Calculated properties

Compound	Space group	System	Method	Result	experiment
LaNiSiN	P4/nmm, tetragonal	-	r2SCAN+rVV10	formation enthalpy -1.2 eV atom⁻¹	-
LaYPt₄Ga₄	P4mm, tetragonal	1 + 1 superlattice	r2SCAN meta-GGA	formation enthalpy -1.1 eV atom⁻¹	-
CdTi2Si	R-3m	-	WC	density of states within about 0.4 eV of the Fermi energy 0.776 states/eV per atom	-
Ga₄Se₄TeS	Pmm2, orthorhombic	2 + 2 superlattice	DFT (PBEsol)	formation enthalpy -0.5 eV atom⁻¹	-
MgZnC	P4/mmm, tetragonal	2 + 2 superlattice	TM	CBM effective mass 0.31 m_0	-
HfZrTi₂Se₂Te₆	Pm, monoclinic	2 + 2 superlattice	HSE06+D3(BJ)	density of states within about 0.4 eV of the Fermi energy 0.216 states/eV per atom	-
AuIn₂	P6₃/mmc, hexagonal	-	r2SCAN+SOC	V/N 23 A^3/atom	AuIn2 (Fm-3m): volume = 22.91 Å³/atom (diffraction)
Pd₂TeSeS₂	P2₁, monoclinic	2 + 2 superlattice	DFT (PBEsol)	formation enthalpy -0.3 eV atom⁻¹	-
V₂Ru₄ZnSi	P4/mmm, tetragonal	1 + 1 superlattice	AM05	density of states within about 0.4 eV of the Fermi energy 0.338 states/eV per atom	-
2H delafossite CuGaO₂	-	-	r2SCAN meta-GGA	V/N 11 A^3/atom	CuGaO2 (R-3m): volume = 11.32 Å³/atom (diffraction)
Ir₄Co₃Ni₃	P4/mmm, tetragonal	1 + 1 superlattice	vdW-DF-cx	density of states within about 0.4 eV of the Fermi energy 1.447 states/eV per atom; degree of spin polarisation around EF -12.50 %; highest spin moment of any atom 1.412 μ_B	-
Mg2PdAl	P63/mmc	-	r2SCAN-L	density of states within about 0.4 eV of the Fermi energy 0.318 states/eV per atom	-